{"compound": "rhombohedral tantalum gallium carbide (Ta2GaC)", "space_group": "R-3m", "method": "PET-MAD-S 1.6 (machine-learned potential)", "remark": "without LO-TO splitting", "highest Γ-point phonon frequency [cm⁻¹]": 621}
{"compound": "Cu3AgTiTe4", "space_group": "I222", "system": "-1.6% biaxial strain in the (001) plane", "method": "r2SCAN", "longest Ti–neighbour distance in the first coordination sphere [Å]": 3.067, "εzz (z normal to the (001) plane) [%]": 1.686}
{"compound": "monoclinic HgAsP", "space_group": "C2", "method": "PBEsol", "density of states within about 0.2 eV of the Fermi energy [states/eV per atom]": 0.309}
{"compound": "cubic cesium chromium bromide (Cs2CrBr6)", "space_group": "Fm-3m", "method": "r²SCAN+SOC", "magnetic moment [μB/atom]": 0.28}
{"compound": "cubic NaSrHfNbO6", "space_group": "F-43m", "system": "+1% biaxial strain in the (001) plane", "method": "PBEsol", "conduction-band effective mass [mₑ]": 0.49}
{"compound": "RuGa2", "space_group": "P4/mmm", "method": "PBEsol", "density of states within about 0.4 eV of the Fermi energy [states/eV per atom]": 0.385, "isotropic shear modulus μ (Hill approximation) [GPa]": 72.75, "Hill Young's modulus EH [GPa]": 187.2, "highest Gamma-point phonon wavenumber of the calculated cell [cm⁻¹]": 321.3, "polycrystalline Poisson's ratio ν (Hill average)": 0.287, "longitudinal sound speed in the polycrystalline material [km s⁻¹]": 5.501}
{"compound": "monoclinic Sc4AsSe4", "space_group": "C2/m", "method": "MS1", "V/N [Å3/atom]": 22.9}
{"compound": "BaAuZn2Pb", "space_group": "I4mm", "system": "on the lattice of BaAuZn2Ge", "method": "v2-sregTM", "density of states within about 0.2 eV of the Fermi energy [states/eV per atom]": 0.374}
{"compound": "monoclinic AuPTe", "space_group": "Cm", "system": "-2.4% uniaxial strain along [010]", "method": "HSE06", "remark": "doubtful", "average electron speed at the Fermi level [10⁵ m/s]": 7.921}
{"compound": "triclinic C6H11NSe5", "space_group": "P1", "method": "CHGNet 0.3.0+D3(BJ) (machine-learned potential)", "V/N [Å3/atom]": 12.1}
{"compound": "trigonal Fe6CN2", "space_group": "P-31m", "system": "at 15 GPa", "method": "PBEsol", "density of states within about 0.2 eV of the Fermi energy [states/eV per atom]": 1.003, "spin polarization near the Fermi level [%]": -46.67, "maximum local spin moment [μB]": 1.250}
{"compound": "tetragonal barium technetium selenide (Ba2TcSe4)", "space_group": "I4/mmm", "system": "+2.4% biaxial strain in the (100) plane", "method": "PET-OMAD-S (machine-learned potential)", "ΔE vs. the undeformed cell [meV per atom]": 9.088, "⟨σ∥⟩ (tension positive) [GPa]": 2.079}
{"compound": "monoclinic C5H12N2S", "space_group": "P2_1/c", "system": "at 1 GPa", "method": "r²SCAN+D4", "reciprocal of the direction-averaged inverse hole effective mass [mₑ]": 3.114}
{"compound": "gamma-Ti3O5", "system": "-1.2% uniaxial strain along [100]", "method": "PBEsol", "density of states within about 0.4 eV of the Fermi energy [states/eV per atom]": 0.688, "ΔE vs. the undeformed cell [meV per atom]": 0.759, "stress along the uniaxial loading direction (positive for tension) [GPa]": -1.940}
{"compound": "tetragonal barium iron oxide (Ba2Fe2O5)", "space_group": "P4/mmm", "method": "HSE06", "remark": "not the ground state; doubtful", "calculated band gap Eg [eV]": 0.21}
{"compound": "CsO3Cl", "space_group": "R3m", "method": "MACE-MPA-0 (machine-learned potential)", "V/N [Å3/atom]": 21.7, "experiment": "volume 19.67 Å³/atom (298 K, diffraction)"}